We ran PET-OMat-S (machine-learned potential) on Nb<sub>3</sub>W [Immm] and found that its Hill shear modulus is 29.67 GPa, its polycrystalline Young's modulus (Hill) is 84.70 GPa, its VRH Poisson's ratio is 0.427, its longitudinal sound speed in the polycrystalline material is 4.637 km s⁻¹, its transverse elastic wave velocity in the polycrystal is 1.653 km s⁻¹ and its θ<sub>D</sub> from the mean sound velocity is 214.6 K.
We ran MACE-MPA-0 (machine-learned potential) on ScFeO3 [R-3c] and found that its volume per atom is 11.1 Å³/atom.
Experiment gives C12H14N4O6Zn (P-1) b = 6.469, c = 12.343 Å (single crystal, 273 K, single-crystal X-ray diffraction, on the paper's own axes). We ran r2SCAN+D3(BJ) on C<sub>12</sub>H<sub>14</sub>N<sub>4</sub>O<sub>6</sub>Zn [P-1] (at 1 GPa) and found that its a-axis length is 4.958 Å, its b-axis lattice constant is 6.218 Å, its lattice parameter c is 11.99 Å, its ρ<sub>calc</sub> is 1.921 g/cc, its nearest-neighbor distance averaged over all atoms is 1.177 Å and its minimum distance from Zn to its nearest neighbors is 2.097 Å.
As measured, Li2CdSnS4 (Pmn21) has a volume of 22.48 Å³/atom (296 K, diffraction). When Li<sub>2</sub>CdSnS<sub>4</sub> [I-42m] is calculated with r2SCANh, the volume per atom is 22.6 Å³/atom.